DFT results

cubic ZnIrBa2O6 (Fm-3m, No. 225), under biaxial strain of -1% in the (001) plane by HSE06 (remark: not the ground state) => average volume per atom 13 Å^3/atom
Pt3Zn (I4/mmm) by PBEsol => average volume per atom 15 Å^3/atom [experiment: Pt3Zn (Pm-3m): volume = 14.75 Å³/atom (diffraction)]
monoclinic Ca6S5Se (C2/m, No. 12) by MACE-MPA-0 (machine-learned potential) => average volume per atom 24 Å^3/atom
rhombohedral SnCdPb3S5 (R3m, No. 160) by HSE06 => average volume per atom 25 Å^3/atom
PtAgCu2 (Cmmm) by PET-OMat-S (machine-learned potential) => average volume per atom 14 Å^3/atom
orthorhombic TlRb2NO4 (Imm2, No. 44) by MACE-MPA-0 (machine-learned potential) => average volume per atom 19 Å^3/atom
monoclinic AlGaBSb3 (Cm, No. 8) by HISS => average volume per atom 25 Å^3/atom
trigonal TaVCN (P31m, No. 157) by PBEsol => average volume per atom 10 Å^3/atom
AlAsSiS (P3m1) by r2SCAN+D3(BJ) => average volume per atom 22 Å^3/atom
SrCaTi2SnO8 (Cm) by MACE-MPA-0 (machine-learned potential) => average volume per atom 14 Å^3/atom
tetragonal Mg2SiTe4 (I-42m, No. 121) by LDA => average volume per atom 33 Å^3/atom
rhombohedral GaSb (R-3m, No. 166), uniaxial [0001] strain of -2% by PBEsol => average volume per atom 28 Å^3/atom
tetragonal SnPt2Rh (P4/mmm, No. 123) by PBEsol => average volume per atom 16 Å^3/atom
tetragonal Ga4Cu3Ti (P4/mmm, No. 123) by SevenNet-l3i5 (machine-learned potential) => average volume per atom 14 Å^3/atom
cubic AlMoTaTi (F-43m, No. 216) by SOGGA => average volume per atom 16 Å^3/atom
trigonal La2S3 (P-3m1, No. 164) by r²SCAN => average volume per atom 27 Å^3/atom [experiment: La2S3 (Pnma): volume = 25.78 Å³/atom (diffraction)]
L12 Pt3Pb (Pm-3m) by PET-MAD-S 1.6 (machine-learned potential) => average volume per atom 17 Å^3/atom [experiment: volume = 16.71 Å³/atom (diffraction)]
tetragonal Na2ClBr (P4/mmm, No. 123) by PET-MAD-S 1.6 (machine-learned potential) => average volume per atom 24 Å^3/atom
monoclinic AuLiP2 (Cm, No. 8) by TM => average volume per atom 18 Å^3/atom
trigonal AlBN2 (P3m1, No. 156), under 6 GPa pressure by PET-OMat-S+D3(BJ) (machine-learned potential) => average volume per atom 8 Å^3/atom
L12 Al3Ta by HSE06 => average volume per atom 16 Å^3/atom [experiment: Al3Ta (I4/mmm): volume = 15.75 Å³/atom (293 K, diffraction)]
BeGeAs2 (I-42d) by PBEsol => average volume per atom 20 Å^3/atom
tetragonal LaPtGe2Al (I4mm, No. 107) by PBEsol => average volume per atom 20 Å^3/atom
orthorhombic Rh5Ru (Cmmm, No. 65) by PBEsol => average volume per atom 13 Å^3/atom
trigonal Ga3Ba3Ge2SbO14 (P321, No. 150) by MACE-MPA-0 (machine-learned potential) => average volume per atom 15 Å^3/atom
monoclinic Cd4Mg2TeSSe4 (C2/m, No. 12) by PBEsol => average volume per atom 22 Å^3/atom
CdHgZn2Te4 (R3m) by r²SCAN => average volume per atom 32 Å^3/atom
Ni3Au2Bi (P-6m2) by BEEF-vdW => average volume per atom 18 Å^3/atom
cubic Hf3MgO4 (Pm-3m, No. 221) by WC => average volume per atom 11 Å^3/atom
anti-ThCr2Si2-type BiEr2O2 by HSEsol => average volume per atom 19 Å^3/atom
monoclinic VRbI6 (C2/m, No. 12) by PET-OMat-S (machine-learned potential) => average volume per atom 44 Å^3/atom
orthorhombic Mg6Ni3RhCo2 (Immm, No. 71), under biaxial strain of +2% in the (001) plane by HSE06 => average volume per atom 14 Å^3/atom